Fe1 Mn1 Pt2 [P4/mmm, no. 123] by r²SCAN => ΔHf -0.51 eV per atom
ZnSO4·H2O [C2/c] by r²SCAN => mean atomic volume 9.8 Å³ per atom [observed: volume 9.83 Å³/atom (diffraction)]
KTlI2 [Amm2] by HSE => calculated bandgap 2.62 eV
Ag1 Cl2 Cu1 [R3m, no. 160] by r2SCAN+rVV10 => ΔHf -0.60 eV per atom
Co3 Ni1 [P6_3/mmc, no. 194] by r²SCAN => ΔHf -0.01 eV per atom
Fe1 Ni2 O6 Sb1 [R-3, no. 148] by r2SCAN+U => ΔHf -1.51 eV per atom
cobalt ferrite [R3m, no. 160] by r²SCAN => mean atomic volume 10.4 Å³ per atom
O6 Rb1 U2 [Pmc2_1, no. 26] by r²SCAN => ΔHf -3.21 eV per atom
Mn1 Pd1 Si1 [P-62m, no. 189] by GGA-PBE => crystal density 7.43 g/cm^3, E_hull (compound itself excluded from the hull) 100 meV/atom, cohesive energy of the solid 4.48 eV per atom, N(EF) 0.39 per eV per atom
patronite vanadium tetrasulfide [C2/c, no. 15] by r²SCAN => crystal density 2.62 g/cm^3, E_hull (compound itself excluded from the hull) -34 meV/atom, cohesive energy of the solid 3.96 eV per atom [observed: density 2.81 g/cm³ (patronite, measured specific gravity)]
ordered HgTe0.5Se0.5 [P3_221, no. 154] by r2SCAN+rVV10 => crystal density 8.81 g/cm^3, E_hull (compound itself excluded from the hull) 14 meV/atom, cohesive energy of the solid 1.87 eV per atom
F5 N3 S4 [P1, no. 1] by r2SCAN+rVV10 => crystal density 2.24 g/cm^3, E_hull (compound itself excluded from the hull) 403 meV/atom, cohesive energy of the solid 3.16 eV per atom
Cs2 Ir1 O4 Pd1 [Amm2, no. 38] by r²SCAN => crystal density 5.32 g/cm^3, E_hull (compound itself excluded from the hull) 26 meV/atom, cohesive energy of the solid 4.10 eV per atom
Hf2 In1 Nb1 O8 [P1, no. 1] by HSE => calculated bandgap 4.45 eV
Ba3 K2 S6 [Pmm2, no. 25] by r2SCAN+rVV10 => magnetic moment per atom 0.00 Bohr magnetons per atom
O2 Te1 U2 [I4/mmm, no. 139] by r²SCAN => crystal density 10.30 g/cm^3
As4 Cr3 Ru5 [Pm, no. 6] by GGA-PBE => magnetic moment per atom 0.17 Bohr magnetons per atom
C4 Cs1 Cu1 Mg1 [I-4m2, no. 119] by r²SCAN => ΔHf 0.48 eV per atom
VMoC2 [P63/mmc] by r²SCAN => mean atomic volume 9.9 Å³ per atom
marcasite-type iron diphosphide [Pnnm, no. 58] by r²SCAN => r2SCAN electronic dielectric constant 18.36
B2 Eu3 O6 [R-3, no. 148] by r²SCAN => max. atomic moment 6.79 μB, magnetic polarization J 1.62 T, absolute value of the spin polarization at EF 93 %, energy of the lowest non-ferromagnetic order relative to the ferromagnetic state 13 meV per magnetic atom
cesium aluminate [P2/m, no. 10] by r²SCAN => ΔHf -2.71 eV per atom
Ba3 Nb2 O8 [C2/c, no. 15] by HSE => ΔHf -3.00 eV per atom
As2 Na1 Nb1 O8 [C2/m, no. 12] by r2SCAN+rVV10 => ΔHf -1.91 eV per atom
UTa4N5 [R-3m] by r²SCAN (remark: the magnetic order is undecided) => max. atomic moment 1.34 μB, magnetic polarization J 0.20 T, absolute value of the spin polarization at EF 44 %, energy of the lowest non-ferromagnetic order relative to the ferromagnetic state 0.0 meV per magnetic atom
boron oxyfluoride [Pmc2_1, no. 26] by HSE => calculated bandgap 8.49 eV
Mn3SnN antiperovskite by r²SCAN => max. atomic moment 3.17 μB, magnetic polarization J 0.00 T, absolute value of the spin polarization at EF 0.0 %, energy of the lowest non-ferromagnetic order relative to the ferromagnetic state -195 meV per magnetic atom [observed: ordered moment 2.5 μB (powder, for Mn, 250 K, neutron diffraction), saturation moment per atom 0.396 μB (perovskite, ferromagnetic, per Mn atom)]
scandium sesquichloride [Pbam, no. 55] by r²SCAN => ΔHf -2.04 eV per atom
B6 Sc1 Ti1 W2 [Amm2, no. 38] by r²SCAN => mean atomic volume 9.6 Å³ per atom
Ga1 N1 Nb2 [P6_3/mmc, no. 194] by r²SCAN => mean atomic volume 13.8 Å³ per atom
Al2 Co15 Th2 [R-3m, no. 166] by r²SCAN => max. atomic moment 1.79 μB, magnetic polarization J 1.04 T, absolute value of the spin polarization at EF 45 %, energy of the lowest non-ferromagnetic order relative to the ferromagnetic state 145 meV per magnetic atom
Ga1 La1 O6 Y2 [Cmc2_1, no. 36] by r²SCAN => mean atomic volume 14.1 Å³ per atom